Task: estimate the PBEsol result for AlPt<sub>2</sub>TiSr (space group I-4m2).
Answer: product of resistivity and electron mean free path in the ab plane 12.32 10⁻¹⁶ Ω m², c-axis resistivity–mean free path product 26.95 10⁻¹⁶ Ω m², Poisson's ratio (Hill) 0.375, polycrystalline longitudinal sound velocity 4.009 km/s, polycrystalline transverse sound velocity 1.791 km/s and Debye temperature Θ<sub>D</sub> from the average sound velocity 222.4 K

Task: estimate the vdW-DF2 result for AlAuSe<sub>2</sub> (space group P4<sub>2</sub>/m).
Answer: V/N 32.9 Å³/atom

Q: What does LDA give for InZnPtBa (space group R3m) ([0001] axis strained uniaxially by -0.75%)?
A: The density of states within about 0.2 eV of the Fermi energy is 0.504 states/eV per atom, the mean Fermi speed is 4.801 10⁵ m/s, the strain-induced change in total energy is 0.353 meV atom⁻¹ and the uniaxial stress (tension positive) is -0.399 GPa.

Q: What does HSE06 give for HgCdSeS (space group Cc)?
A: The calculated band gap is 0.89 eV.

Q: What does HSE06 give for Au₂SrBaP₂ (space group P3̄m1)?
A: The bulk modulus K is 65 GPa.

Q: What does LDA give for wurtzite zinc telluride (space group P6<sub>3</sub>mc)?
A: The calculated band gap is 1.37 eV.
Measurements on ZnTe (P63mc) find a band gap of 2.3 eV (nanostructure, micro-photoluminescence of single nanowires at room temperature).

Q: What does SevenNet-0 (machine-learned potential) give for Pd<sub>5</sub>GeP (space group P4/mmm) (remark: without LO-TO splitting)?
A: The top zone-centre optical mode is 284 cm^-1.

Q: What does vdW-DF3-opt1 give for Cs3 F6 Zn1 (space group P-1)?
A: The density of states within about 0.2 eV of the Fermi energy is 0.668 states/eV per atom.

Q: What does LDA give for L12 Ni<sub>3</sub>Mn (ε = +2% along [110], all other strain components zero)?
A: The density of states within about 0.2 eV of the Fermi energy is 1.046 states/eV per atom, the mean Fermi speed is 2.591 10⁵ m/s, the degree of spin polarisation around E<sub>F</sub> is -3.88 % and the largest on-site spin moment is 3.448 μB.
Experimentally, unstrained Ni3Mn (Pm-3m) has an ordered moment of 3.2 μB (for Mn, ordered alloy).

Q: What does r2SCAN give for KYO2 (space group P63/mmc)?
A: The enthalpy of formation is -3.02 eV per atom.

Q: What does rev-vdW-DF2 give for AlGaInBAs<sub>4</sub> (space group I-4)?
A: The enthalpy of formation is -0.14 eV per atom.

Task: estimate the SOGGA11 result for Cu<sub>4</sub>PtHf (space group F-43m).
Answer: V/N 14.2 Å³/atom

Q: What does SCAN+rVV10 give for Al<sub>3</sub>YO<sub>6</sub> (space group R3) ([0001] axis strained uniaxially by +0.75%)?
A: The calculated band gap is 5.92 eV.

Q: What does MACE-MPA-0 (machine-learned potential) give for ScYO<sub>4</sub> (space group Cm) (biaxially strained by +2% in the (010) plane)?
A: The V/N is 12.3 Å³/atom.

Task: estimate the SCAN result for titanium ditelluride (TiTe<sub>2</sub>) (space group P6<sub>3</sub>/mmc).
Answer: density of states within about 0.2 eV of the Fermi energy 0.556 states/eV per atom

Q: What does r2SCAN give for ZnMg<sub>5</sub>TeS<sub>2</sub>Se<sub>3</sub> (space group P1)?
A: The enthalpy of formation is -1.34 eV per atom.